{"formula": "α-gallium phosphate", "sg": "P3121, #152", "case": "P = 16 GPa", "xc": "PBE", "atomic volume [Å^3/atom]": 10, "experimental value": "GaPO4 (P3121) at ambient pressure: volume 12.74 Å³/atom (293 K, diffraction)"}
{"formula": "Sc2ZrAs2S2", "sg": "Pmmm, #47", "xc": "SevenNet-l3i5 (machine-learned potential)", "atomic volume [Å^3/atom]": 22}
{"formula": "CdZnS2 (cadmium zinc sulfide)", "sg": "P3m1, #156", "xc": "PET-OMAD-S (machine-learned potential)", "atomic volume [Å^3/atom]": 22}
{"formula": "La3Al3N2O6", "sg": "Cm", "xc": "MACE-MPA-0 (machine-learned potential)", "atomic volume [Å^3/atom]": 15}
{"formula": "TiSnSi2O8", "sg": "Immm", "xc": "PBE", "atomic volume [Å^3/atom]": 10}
{"formula": "W2S3Se", "sg": "P3m1, #156", "xc": "PBE+D3(BJ)", "atomic volume [Å^3/atom]": 18}
{"formula": "monoclinic hafnium oxide", "sg": "P21/c, #14", "xc": "PBE+D3(BJ)", "atomic volume [Å^3/atom]": 12, "experimental value": "volume 11.53 Å³/atom (diffraction)"}
{"formula": "NaSb (sodium antimonide)", "sg": "Fd-3m, #227", "xc": "PBEsol", "atomic volume [Å^3/atom]": 27, "experimental value": "NaSb (P21/c): volume 29.80 Å³/atom (diffraction)"}
{"formula": "PtRuNi2Si4 (platinum ruthenium nickel silicide)", "sg": "Pm, #6", "xc": "PBE", "atomic volume [Å^3/atom]": 13}
{"formula": "Au-Cu-Sn compound Au3Cu3Sn2", "sg": "Amm2, #38", "case": "+1.5% strain applied along the [100] axis", "xc": "PBEsol", "atomic volume [Å^3/atom]": 17}
{"formula": "beta-copper pyrophosphate", "case": "P = 3 GPa", "xc": "PBE", "remark": "doubtful", "atomic volume [Å^3/atom]": 11, "experimental value": "Cu2P2O7 (C2/m) at ambient pressure: volume 10.91 Å³/atom (diffraction)"}
{"formula": "tetragonal Ruddlesden-Popper Sr3Hf2O7", "sg": "I4/mmm, #139", "xc": "MACE-MPA-0+D3(BJ) (machine-learned potential)", "atomic volume [Å^3/atom]": 15}
{"formula": "TaBSn2", "sg": "P3m1, #156", "xc": "r²SCAN", "atomic volume [Å^3/atom]": 21}
{"formula": "Ba2SbVO6", "sg": "Fm-3m, #225", "xc": "PBE", "remark": "doubtful", "atomic volume [Å^3/atom]": 15}
{"formula": "Si5GeN8", "sg": "Cc", "case": "-1.6% uniaxial strain along [100]", "xc": "PET-MAD-S 1.6 (machine-learned potential)", "atomic volume [Å^3/atom]": 11}
{"formula": "Cs2Cd2Cl3Br3", "sg": "P-6m2, #187", "case": "(10-10)-plane biaxial strain: +1%", "xc": "PET-OMAD-S (machine-learned potential)", "atomic volume [Å^3/atom]": 32}